First-principles data

C₃H₁₂AlN in R3m, pressurized to 3 GPa / HSE06+D3 (remark: doubtful) / mh* (harmonic average over directions): 2.723 mₑ
Mg₂SnSiAs₄ in I4̄, biaxially strained by +1% in the (100) plane / LDA / mh* (harmonic average over directions): 0.211 mₑ / strain energy Es: 1.065 meV atom⁻¹ / average in-plane normal stress (+ tensile, − compressive): 0.739 GPa
KBaP in F-43m / PBEsol (remark: doubtful) / mh* (harmonic average over directions): 1.206 mₑ
BaHfV₂O₈ in P3̄m1 / SCAN (remark: doubtful) / mh* (harmonic average over directions): 2.154 mₑ
Cd₃HgS₄ in Amm2, biaxially strained by +0.75% in the (010) plane / r2SCAN / mh* (harmonic average over directions): 0.436 mₑ / median ħω of optical transitions: 5.523 eV / strain energy Es: 0.643 meV atom⁻¹ / average in-plane normal stress (+ tensile, − compressive): 0.582 GPa
NaLiNb2Se4 in P-3m1 / mBEEF / mh* (harmonic average over directions): 0.685 mₑ
C₃H₃BrN₂O₃ in P2₁/m, biaxially strained by +1% in the (001) plane / rVV10 (remark: doubtful) / mh* (harmonic average over directions): 2.984 mₑ
CsSe₃ in P1̄, under uniaxial strain of +2.4% in the [001] direction / LDA / mh* (harmonic average over directions): 2.506 mₑ
Sc₂Al₃BN₆ in R3 / SOGGA / mh* (harmonic average over directions): 3.106 mₑ
hexaiodobenzene (C₆I₆), biaxially strained by -2.25% in the (001) plane, cell otherwise fixed / rVV10 / mh* (harmonic average over directions): 1.054 mₑ / strain energy Es: 3.891 meV atom⁻¹ / average in-plane normal stress (+ tensile, − compressive): -1.217 GPa
ZrS₃ in P2₁/m, under uniaxial strain of -2.25% in the [001] direction / SCAN+rVV10 / mh* (harmonic average over directions): 0.947 mₑ; vs measured: unstrained ZrS3 (P21/m): hole mass = 0.49 m_e (along a, nano-ARPES)
LiLu2NbO6 in P21/c / r2SCAN (remark: doubtful) / mh* (harmonic average over directions): 2.797 mₑ
orthorhombic LaTaO₄, shear strain of +0.75% between the [001] and [100] directions / r2SCAN (remark: doubtful) / mh* (harmonic average over directions): 2.561 mₑ
CSe₂ in Pa3̄, pressurized to 3 GPa / r2SCAN+rVV10 / mh* (harmonic average over directions): 0.770 mₑ
Sr₃As₂ in R3̄c / HSE06 (remark: doubtful) / mh* (harmonic average over directions): 0.476 mₑ
Tl₂Al₂SeS₃ in C2/m / PBEsol / mh* (harmonic average over directions): 1.125 mₑ
C₂₆H₈F₄N₄S₂ in P2₁/c / rVV10 (remark: doubtful: the gap is so narrow that the bands may be inverted) / mh* (harmonic average over directions): 2.838 mₑ
Kr in Im3̄m, pressurized to 2 GPa / LDA+SOC / mh* (harmonic average over directions): 1.343 mₑ
C₂Cl₃N in P2₁/c, pressurized to 1.5 GPa / rVV10 / mh* (harmonic average over directions): 2.555 mₑ
HfPtO₄ in C2/m / MS-PBEl / mh* (harmonic average over directions): 1.689 mₑ
C12H16CdN2S8 in C2/m, +0.8% biaxial strain in the (010) plane / HSE06+D3(BJ) (remark: doubtful) / mh* (harmonic average over directions): 2.954 mₑ
Ba₂ScBiZr₂O₉ in Cmmm / LDA (remark: doubtful) / mh* (harmonic average over directions): 1.589 mₑ
CsICl₆ in R3̄, biaxially strained by -3% in the (0001) plane / r2SCAN / mh* (harmonic average over directions): 2.913 mₑ / median ħω of optical transitions: 4.913 eV / strain energy Es: 5.742 meV atom⁻¹ / average in-plane normal stress (+ tensile, − compressive): -0.911 GPa
LaCuF₆ in R3̄ / r2SCAN (remark: doubtful) / mh* (harmonic average over directions): 2.817 mₑ